DFT results

| compound | space group | system | functional | remark | result | experimental value |
|---|---|---|---|---|---|---|
| Cu3Au-type Pt3Pb | - | neutral vacant Pt site, Pt-rich regime | DFT (r2SCAN) | - | formation energy 0.13 eV | - |
| ZnSbO3F | Immm | (010) slab | band alignment in G0W0 (on r²SCAN's bands) | - | ionisation energy by G0W0 9.87 eV; electron affinity by G0W0 at the most stable face 6.18 eV | - |
| CaSc2O4 | Fd-3m | - | hybrid DFT (HSE06) | - | computed band gap 5.57 eV | - |
| In2WO6 | P321 | - | DFT (r2SCAN) | - | electron self-trapping energy 0.30 eV; depth of the self-trapped electron's level 0.92 eV | - |
| Ti3Au2N2 | P-3m1 | - | DFT (r2SCAN) | - | lowest plasma frequency of any direction 2.64 eV; highest plasma frequency of any direction 2.73 eV; plasma frequency along a 2.73 eV; plasma frequency along b 2.73 eV; plasma frequency along c 2.64 eV; root-mean-square Fermi velocity 2.73 10⁵ m/s | - |
| NaCa6LaCd7As6Se6 | Pm | - | r²SCAN+rVV10 | - | magnetic moment 0.00 μB per atom | - |
| RbReO4 | Pnma | - | r²SCAN+rVV10 | - | formation energy -2.03 eV per atom | RbReO4 (I41/a): formation enthalpy -1102.9 kJ/mol (298 K) |
| Sc3Zr2N | P6_3/mmc | - | DFT (r2SCAN) | the magnetic order is undecided | magnetic moment 0.00 μB per atom | - |
| MgIrSi | Pnma | - | DFT (r2SCAN) | - | bulk modulus 160 GPa | - |
| Hf19Os25Ga11 | I4 | - | DFT (r2SCAN) | - | density 16.66 g/cm³; energy above competing phases 5 meV/atom; cohesive energy 7.07 eV/atom; states at Fermi level 0.07 per eV per atom | - |
| orthorhombic MnAl6 | - | - | DFT (r2SCAN) | - | formation energy -0.12 eV per atom | formation enthalpy -21.6 kcal/mol (298 K) |
| ordered MgSe0.2S0.8 | R-3m | - | r²SCAN+rVV10 | - | computed band gap 3.24 eV | - |
| Ba3NiO5 | I4/mcm | - | DFT (r2SCAN) | - | largest atomic moment 1.93 μB; magnetisation 0.30 T; size of the spin polarisation at Fermi level 100 %; lead of parallel spins over the best other order 7 meV per magnetic atom | - |
| CuNiAsO4 | Cmcm | - | r²SCAN+U | - | density 5.72 g/cm³; energy above competing phases 66 meV/atom | - |
| ordered In0.2Ga0.8N | P3m1 | - | G0W0 with spin-orbit coupling | - | computed band gap 1.47 eV | In0.2Ga0.8N (alloy, P63mc): band gap 2.58 eV (film, 51 nm, band-edge photoluminescence peak) |
| RbBa3Ir6O19 | R3 | - | DFT (r2SCAN) | - | magnetic moment 0.00 μB per atom | - |
| TiAl2 | Immm | (110) slab | DFT (r2SCAN) | - | surface energy 1.14 J/m² | - |
| ScSnS2Br | Pnma | - | hybrid DFT (HSE06) | - | computed band gap 1.75 eV | - |
| AlSiCN | P3m1 | - | DFT (r2SCAN) | - | shear modulus 161 GPa; Young's modulus 387 GPa | - |
| BaPdAl | P2_13 | (210) slab | DFT (r2SCAN) | - | surface energy 0.74 J/m² | - |
| Zn4Ti3Ge3O16 | P-1 | (01-1) slab | DFT (r2SCAN) | - | surface energy 1.08 J/m² | - |
| SrO2 | I4/mmm | - | G0W0@r²SCAN | - | computed band gap by G0W0 5.91 eV | - |
| AgHgCdInSe4 | I-4 | neutral Ag vacancy, Ag-rich | r²SCAN+rVV10 | - | formation energy 0.76 eV | - |
| CsRbY2Ti3O10 | P-1 | - | DFT (r2SCAN) | - | volume 13.8 Å³ per atom | - |
| WN | Pm-3m | H interstitial | DFT (r2SCAN) | - | binding energy of one added H atom -0.10 eV; volume that one added H atom takes up 1.0 Å³; change of the cell's net moment with one H atom added 0.00 μB | - |
| Sc2MgN | P63/mmc | (10-12) surface | DFT (r2SCAN) | - | surface energy 1.27 J/m² | - |
| GaThSe3 | R-3 | - | r²SCAN+D4 | - | bulk modulus 26 GPa | - |
| Ca7Pb2Ge7F48 | R3 | - | DFT (r2SCAN) | - | electronic permittivity by r2SCAN 2.06 | - |
| Mg2AlGe2P5 | C222_1 | - | HSE06's gap, shifted by Allen-Heine-Cardona theory (r²SCAN) and a learned potential's expansion (of a structure that only it relaxed) | - | band gap at 300 K, with r2SCAN's phonons 1.95 eV | - |
| MoMn2FeSn8 | P422 | - | DFT (r2SCAN) | - | density 8.08 g/cm³; energy above competing phases 74 meV/atom; cohesive energy 3.51 eV/atom; states at Fermi level 0.44 per eV per atom | - |
| kusachiite (Bi2CuO4) | - | - | r²SCAN+U | - | volume 15.1 Å³ per atom | volume 14.96 Å³/atom (30 K, diffraction) |
| Al7CrTa16O48 | Cmmm | - | DFT (r2SCAN) | - | volume 10.8 Å³ per atom | - |